Calculated properties

| Crystal | Space group | Case | Theory | Remark | Mean atomic volume [Å³/atom] | measured |
|---|---|---|---|---|---|---|
| NbGaF$_{8}$ | #65 | - | r2SCAN+rVV10 | - | 12 | - |
| Fe$_{3}$CrTe$_{4}$ | #215 | - | MACE-MPA-0 (machine-learned potential) | - | 24 | - |
| NbHfN | #129 | - | r2SCAN | - | 14 | - |
| Lu$_{5}$Se$_{4}$P | #139 | - | r2SCAN+D3(BJ) | - | 22 | - |
| In$_{2}$ZnAg | #166 | +2.4% biaxial strain parallel to (0001) | HSE06 | - | 22 | - |
| La3Zr3Pd8 | R3 | - | HSE06 | - | 21 | - |
| Lu6In2N | Fm-3m | - | vdW-DF-cx | - | 23 | - |
| NiCoSi | #194 | - | r2SCAN | - | 11 | - |
| TaGaBa$_{2}$O$_{6}$ | #225 | - | r2SCAN | - | 13 | - |
| NbN | #109 | - | rev-vdW-DF2 | - | 11 | NbN (Fm-3m): volume = 10.52 Å³/atom (diffraction) |
| Sr4Pd8Bi3Sb | Fmm2 | +3% biaxial strain in the (010) plane | r2SCAN | - | 25 | - |
| MnTe | #119 | - | SevenNet-0 (machine-learned potential) | doubtful | 32 | MnTe (P63/mmc): volume = 25.08 Å³/atom (diffraction) |
| CSi$_{7}$ | #115 | -3% uniaxial deformation along [110] | PBEsol | - | 17 | - |
| BiNaS$_{2}$ | #141 | -0.5% uniaxial deformation along [110] | r2SCAN | - | 23 | - |
| CaVI4 | P2/m | - | r2SCAN+D3(BJ) | - | 36 | - |
| Sn4Ge2Se3Te3 | P2/m | - | LDA | - | 26 | - |
| SnCa$_{6}$SiO$_{2}$ | #225 | - | HSE06 | - | 22 | - |
| SbSeBr | #186 | - | HSE06+D3 | - | 30 | - |
| Sr$_{4}$Sb$_{2}$S | #139 | - | HSE06 | - | 37 | - |
| CdMgSe$_{2}$ | #12 | - | r2SCAN | - | 22 | - |
| Lu2Cu2S5 | P42/m | - | PET-OMat-S (machine-learned potential) | - | 19 | - |
| MoTa$_{6}$ | #139 | pressure: 6 GPa | PBEsol | - | 17 | - |
| Mo$_{13}$Ti$_{3}$ | #38 | - | r2SCAN | - | 16 | - |
| Pt$_{2}$SnV$_{2}$Te$_{10}$ | #8 | - | r2SCAN+D3(BJ) | - | 27 | - |